Computed values

DFT (r2SCAN) predicts that tetragonal Ba$_2$TiVO$_6$ (P4/mmm) has an atomic volume of 12 Å³ per atom. DFT (PBEsol) predicts that tetragonal Pb$_2$ZrTiO$_6$ (P4/mmm) has a bulk modulus B of 179 GPa. In the lab, PbZr0.5Ti0.5O3 (alloy) shows a bulk modulus of 76 GPa (ceramic, sample possibly porous). DFT (PBE) predicts that hexagonal KSrCO$_3$F (P$\bar{6}$m2) has an atomic volume of 17 Å³ per atom. In the lab, it shows a volume of 16.07 Å³/atom (293 K, diffraction). DFT (r2SCAN) predicts that α-Al has an electronic density of states near the Fermi level (within about 0.2 eV) of 0.356 states/eV per atom and a Fermi-surface average of v$_F$ of 15.29 10⁵ m/s.